Simulation summary

We ran r2SCAN+rVV10 on Sc5CSe4 (I4/m, No. 87) and found that its near-Fermi-level density of states (DOS, window half-width ≈ 0.4 eV) is 0.458 states/eV per atom. We ran HSE06 on gadolinium niobate(001) surface (P2/c, No. 13) (slab thickness = 10.6 Å) and found that its calculated band gap Eg is 5.07 eV. Experiment gives bulk GdNbO4 (monoclinic fergusonite, C2/c) a band gap of 4.93 eV (powder, UV-vis diffuse reflectance). We ran optB86b-vdW on Al5ScN6(10-10) surface (P31m, No. 157) (slab thickness = 14.3 Å) (remark: doubtful: it includes the strain energy of another functional's geometry) and found that its specific surface energy is 2.49 J/m². We ran r2SCAN on a neutral v_Fe center in IrFe3Sc2 (R-3m, No. 166) (24-atom simulation cell) and found that its avg. 1NN radial relaxation around the defect (+ outward, − inward) is -0.011 Å and its maximum host-atom displacement Δr_max is 0.060 Å. When ordered Hg0.4Zn0.3Cd0.3S0.6Te0.4 (Cm, No. 8) is calculated with r2SCAN, the ΔHf is -0.48 eV per atom. When La substituting for Ca in CaPd3Au2 (P6/mmm) (1 in 6) is calculated with MGGAC, the near-Fermi-level density of states (DOS, window half-width ≈ 0.4 eV) is 0.458 states/eV per atom. We ran PBEsol on the (010) surface of CrPt5 (Cmmm) (11.7 Å film) and found that its near-Fermi-level density of states (DOS, window half-width ≈ 0.2 eV) is 1.288 states/eV per atom, its spin polarization ratio near the Fermi energy is 44.12 % and its largest single-site spin moment (m_max) is 2.424 μ_B. We ran LDA on Cu3Pd2Y2(110) surface (C2/m, No. 12) (slab thickness = 7.7 Å) and found that its near-Fermi-level density of states (DOS, window half-width ≈ 0.2 eV) is 0.563 states/eV per atom. We ran PET-OMat-S (machine-learned potential) on a neutral v_Mo center in MoZrHfN3 (P-6m2, No. 187) (48-atom supercell, referenced to the pure elements) and found that its formation enthalpy is -0.65 eV. We ran PBEsol on Ag2GeSSe2 (Cmc2_1, No. 36) and found that its near-Fermi-level density of states (DOS, window half-width ≈ 0.4 eV) is 0.111 states/eV per atom, its Hill shear modulus is 14.85 GPa, its Hill-averaged Young's modulus is 40.81 GPa, its Voigt-Reuss-Hill Poisson ratio ν_VRH is 0.374, its vL (polycrystal) is 3.628 km s⁻¹ and its transverse elastic wave velocity in the polycrystal is 1.627 km s⁻¹. We ran PBEsol on a Si_Ge center in Ti2GeN (R-3m, No. 166) (sublattice concentration 1/7) and found that its substitution energy is 0.07 eV. When a Ta_Zn center in stannite-type ZnCu2GeTe4 (sublattice concentration 1/4) is calculated with SCAN+rVV10 (remark: doubtful: it includes the strain energy of another functional's geometry), the substitution energy is 2.06 eV. When Mg2SrP2O8(10-11) surface (P-3, No. 147) (slab thickness = 3.9 Å) is calculated with PBEsol, the calculated Eg^dir is 4.064 eV. We ran HSE06 on Ti7WSn2C4P2 (Aem2) (far pair) (remark: doubtful: it includes the strain energy of another functional's geometry) and found that its E(pair) − E(isolated defects) is 0.235 eV. We ran r2SCAN+rVV10 on the (10-11) surface of V4Cr (R-3m) (13.8 Å film) and found that its near-Fermi-level density of states (DOS, window half-width ≈ 0.2 eV) is 1.188 states/eV per atom. We ran r2SCAN on a neutral Pd_Sb center (10-fold site) in Pd4Sr3Sb4 (Pmmm, No. 47) (33-atom simulation cell) and found that its avg. 1NN radial relaxation around the defect (+ outward, − inward) is -0.038 Å and its maximum host-atom displacement Δr_max is 0.192 Å.